First-principles data

ErInTe₂ in R3̄m, compare: elements; DFT-PBEsol (remark: 4f levels left out); volume in PBEsol: 31.51 Å³ per atom; formation energy in PBEsol: -0.923 eV per atom
SrCu₂Si₂ in I4/mmm, compare: mixture; DFT-PBEsol; volume in PBEsol: 16.82 Å³ per atom; formation energy in PBEsol: -0.403 eV per atom; vs experimental value: volume 17.64 Å³/atom (diffraction)
tricopper germanide in Cmmm, compare: elements; DFT-PBEsol; volume in PBEsol: 12.92 Å³ per atom; formation energy in PBEsol: 0.064 eV per atom
SrCu₃Si in P4/nmm, compare: elements; DFT-PBEsol; volume in PBEsol: 17.09 Å³ per atom; formation energy in PBEsol: -0.197 eV per atom
half-Heusler FeTiTe, compare: mixture; DFT-PBEsol; volume in PBEsol: 16.32 Å³ per atom; formation energy in PBEsol: -0.584 eV per atom
CuBe₂ in Fd3̄m, compare: mixture; DFT-PBEsol; volume in PBEsol: 8.73 Å³ per atom; formation energy in PBEsol: -0.152 eV per atom
Ru3RhB6 in P-6m2, compare: mixture; DFT-PBEsol; volume in PBEsol: 9.29 Å³ per atom; formation energy in PBEsol: -0.330 eV per atom
LaIrP in I4₁md, compare: structure; DFT-PBEsol; volume in PBEsol: 20.06 Å³ per atom; formation energy in PBEsol: -1.195 eV per atom
YPd₂Sb in Fm3̄m, compare: elements; DFT-PBEsol; volume in PBEsol: 18.90 Å³ per atom; formation energy in PBEsol: -0.877 eV per atom